Calculated properties

Compound  Space group  System  Functional  Remark  Result  experimental value
MgCdGe  F-43m  +1.5% uniaxial strain along [111]  DFT-LDA  -  mean atomic volume 21.1 Å³/atom  -
CrSi  Pm-3m  -  PET-OMat-S (machine-learned potential)  -  mean atomic volume 12.1 Å³/atom  CrSi (P213): volume = 12.33 Å³/atom (diffraction)
Mg₄PdPt₂  R-3m  -  HSE06 hybrid DFT  -  heat of formation -0.84 eV per atom  -
Zr2Ru3PtSi2Ge  Amm2  -  BEEF-vdW  -  mean atomic volume 15.7 Å³/atom  -
Mn₃Au₄In  I4/mmm  -  r2SCAN meta-GGA  not the ground state  DOS near EF (about ±0.2 eV) 0.377 states/eV per atom; spin polarisation of the electronic states near the Fermi level -29.26 %; max. atomic spin moment ms 4.184 μB  -
Ag2CuAl3  P3m1  -  AM05  doubtful  DOS near EF (about ±0.2 eV) 0.251 states/eV per atom  -
ScHf₂As  Cmcm  -  r2SCAN meta-GGA  -  bulk modulus 111 GPa  -
SrCa₅Se₆  C2/m  -  HSE06 hybrid DFT  -  computed energy band gap 3.05 eV  -